Simulation summary

Ga3P2As (I-4m2), -1% biaxial strain in the (001) plane by r²SCAN (remark: without LO-TO splitting) => highest optical phonon frequency at Γ 379 cm^-1
BaLaPd2Sb2 (P-3m1) by DFT-LDA => N(E) within ~0.2 eV of EF 0.389 states/eV per atom
O3SiZn (Amm2) by evGW0@r2SCAN => calculated energy band gap 6.17 eV
Mo2ReSe2Te4 (P-6m2) by r2SCAN+rVV10 (remark: without LO-TO splitting) => highest optical phonon frequency at Γ 295 cm^-1
CHf2Zr (C2/m) by r²SCAN => N(E) within ~0.4 eV of EF 0.777 states/eV per atom, maximum phonon frequency at Γ (simulation cell) 589.4 cm^-1, E_mix (ref. Zr3C and Hf3C, both Immm) 14.43 meV atom⁻¹
CsCl-type AlCo by AM05 => V/N 11.2 Å3/atom
Ir3V2 (I4/mmm) by HSE => N(E) within ~0.2 eV of EF 0.912 states/eV per atom
Pd2AlGaTe8 (P-1) by GGA-PBEsol => longitudinal sound velocity vl (polycrystalline) 3.597 km/s, S-wave velocity of the polycrystalline material 1.819 km/s, Debye temperature from elastic constants 207.9 K
AlCoFeTi (F-43m) by GGA-PBEsol => G_VRH 133.6 GPa, aggregate Young's modulus Y (VRH) 329.7 GPa, elastic tensor component C11 388.5 GPa, elastic tensor component C12 115.9 GPa, elastic tensor component C44 131.8 GPa, Voigt-Reuss-Hill Poisson ratio ν_VRH 0.234
arsenopyrite (AsFeS), at 3 GPa by GGA-PBEsol => compression modulus 179 GPa; vs experiment: AsFeS (P21/c): bulk modulus = 123 GPa (powder, synchrotron X-ray diffraction in a diamond anvil cell to 28.2 GPa)
AgAsCsK (Ama2) by PBEsol+D3(BJ) => calculated energy band gap 1.20 eV
Br4Cl2HfNa2 (C2/m) by GGA-PBEsol (remark: doubtful) => hole effective mass mh* harmonically averaged over directions 2.790 m0